Computed values

Within DFT-PBEsol, a 2D sheet of InGaS2 (-0.5% biaxial strain in its plane) is found to have a ⟨d_NN⟩ of 2.428 Å, a thickness excluding van der Waals radii of 4.944 Å, a smallest first-neighbour distance of gallium of 2.376 Å and a largest Ga–ligand distance in the first coordination shell of 2.605 Å.

Within PBE+U, Mg2CdV2O8 (P21/c) is found to have a ΔH_f of -2.50 eV/atom.

Within DFT-PBEsol, cesium silver antimony chloride double perovskite (Fm-3m) (remark: without LO-TO splitting) is found to have a highest phonon wavenumber at q = 0 (without LO–TO splitting) of 269 cm-1. In experiments on it, the highest zone-centre phonon is 288 cm⁻¹ (powder, Raman).

Within DFT (LDA), selenium (P3121) is found to have a calculated lowest direct bandgap of 0.424 eV. When it is measured, the smallest direct gap is 1.95 eV (at an unstated temperature).

LiLaSb2O7 (I-4m2) was studied in DFT-PBEsol, where its calculated bandgap equals 0.36 eV.

AuScAsCl (P3m1) was studied in PBE+rVV10L, where its electronic DOS in a window of about ±0.2 eV centered on the Fermi energy equals 0.821 states/eV per atom.

GaBNP (P-6m2) was studied in PBE+D3(BJ), where its volume per atom equals 14.9 Å3/atom.

hcp silver (P63/mmc) was studied in DFT-PBE, where its volume per atom equals 17.8 Å3/atom. Measurements on it find a volume of 17.81 Å³/atom (diffraction).

Al3Ni2 (R-3m) was studied in DFT-PBE, where its volume per atom equals 13.8 Å3/atom.

Within DFT-PBE, CuSO4 (F-43m) is found to have an electronic DOS in a window of about ±0.2 eV centered on the Fermi energy of 0.973 states/eV per atom, a degree of spin polarisation around E_F of -99.39 % and a largest local magnetic moment (spin contribution) of 0.599 Bohr magnetons. Experiment gives CuSO4 (Pnma) an ordered moment of 0.83 μB (for Cu, 4.2 K).

WMoS4 (P-3m1) was studied in DFT-PBE (remark: doubtful: it includes the strain energy of another functional's geometry), where its ΔH_f equals -0.88 eV/atom.

VCoNiSi3 (R3m) was studied in PET-OMat-S (machine-learned potential), where its volume per atom equals 13.2 Å3/atom.

Within PBE+D3(BJ), a 2D sheet of Cd2PI (on the lattice of Cd2AsI) is found to have a calculated bandgap of 0.57 eV.

Within PET-OMAD-S (machine-learned potential), a 2D sheet of Al2SeS is found to have a ΔH_f of -0.75 eV/atom.

Within vdW-DF-cx, SrPbHf2O6 (P4/mmm) is found to have a calculated bandgap of 3.15 eV.

Within DFT-PBE, Ni5Te8 (C2/m) (on the lattice of Ni5Se8) is found to have an electronic DOS in a window of about ±0.4 eV centered on the Fermi energy of 0.531 states/eV per atom.

gallium(II) sulfide (R-3m) (+1.2% biaxial strain in the (0001) plane) was studied in DFT (LDA) (remark: without LO-TO splitting), where its highest phonon wavenumber at q = 0 (without LO–TO splitting) equals 357 cm-1. As measured, GaS (3R rhombohedral R-3m) has a highest zone-centre phonon of 362 cm⁻¹ (film, Raman).

VPtS4 (P2/m) was studied in PBE+D3(BJ), where its magnetization M equals 0.18 μ_B/atom.

Within DFT-PBEsol, MnGa2S4 (I-4) (spins alternating (110) planes) is found to have a calculated bandgap of 1.29 eV. Measurements on MnGa2S4 (I-4) find a band gap of 3.47 eV (single crystal, in the basal plane, spectroscopic ellipsometry).

germanium diselenide (P-3m1) was studied in rev-vdW-DF2, where its crystal density equals 5.562 g/cc, its ⟨d_NN⟩ equals 2.590 Å, its unit-cell edge length a equals 3.622 Å, its unit cell dimension c equals 6.058 Å and its average distance from the Ge site to its 6 nearest neighbors equals 2.590 Å. When GeSe2 (orthorhombic) is measured, the density is 4.345 g/cm³.

Within DFT-PBE, Sr2HfRuO6 (I4/m) (+2% biaxial strain in the (001) plane, other dimensions held) is found to have an electronic DOS in a window of about ±0.2 eV centered on the Fermi energy of 0.277 states/eV per atom, a degree of spin polarisation around E_F of -98.11 % and a largest local magnetic moment (spin contribution) of 1.412 Bohr magnetons.

MgZnO2 (I-42d) (+0.5% biaxial strain in the (100) plane) was studied in MACE-MPA-0 (machine-learned potential), where its strain energy per atom equals 0.201 meV atom⁻¹ and its average in-plane normal stress (+ tensile, − compressive) equals 0.519 GPa.

Sr2HfTiO6 (P4/mmm) (at 12 GPa) was studied in MACE-MPA-0 (machine-learned potential), where its volume per atom equals 12.4 Å3/atom.

Within DFT-PBE, NiSn2Sb2 (P-3m1) (at 2 GPa) is found to have an electronic DOS in a window of about ±0.2 eV centered on the Fermi energy of 0.627 states/eV per atom.

Within DFT-r2SCAN, Ir2CoPdSi8 (R-3m) is found to have an electronic DOS in a window of about ±0.4 eV centered on the Fermi energy of 0.267 states/eV per atom.

Cr3Ge (Pm-3m) was studied in MACE-MPA-0 (machine-learned potential), where its volume per atom equals 12.3 Å3/atom.

manganese(II) iodide (C2/m) was studied in rev-vdW-DF2 (remark: doubtful), where its electron effective mass equals 1.39 m_e.

Within MACE-MPA-0 (machine-learned potential), Hf5InN6 (C2/m) is found to have a frequency of the lowest Γ-point optical mode (negative values denote imaginary frequencies) of 55.30 cm-1.

Within DFT (LDA), Hf3Ti5N8 (P2/m) (remark: doubtful: it includes the strain energy of another functional's geometry) is found to have a ΔH_f of -2.15 eV/atom.

scandium tantalate (P-4m2) was studied in DFT (LDA), where its harmonic mean of the directional hole effective masses equals 1.148 m_e.

Within DFT-HSE06, InBAl2N4 (P3m1) is found to have a calculated bandgap of 2.31 eV.

Within DFT (LDA), FeCoSi2 (P21) is found to have a largest local magnetic moment (spin contribution) of 0.645 Bohr magnetons.